Simulation summary

Y2SiGeO7 [P43, no. 78]
functional: PBEsol
cell volume per atom: 12.5 Å^3/atom

Li2Pb2S3 [C2/m, no. 12]
functional: HSE06
cell volume per atom: 23.2 Å^3/atom

sodium disulfide (NaS) [I4/mmm, no. 139]
functional: r²SCAN
cell volume per atom: 28.7 Å^3/atom
expt.: NaS (R-3m): volume 26.23 Å³/atom (diffraction)

Ag2GeS2Te [Imm2, no. 44]
functional: PBEsol
cell volume per atom: 24.4 Å^3/atom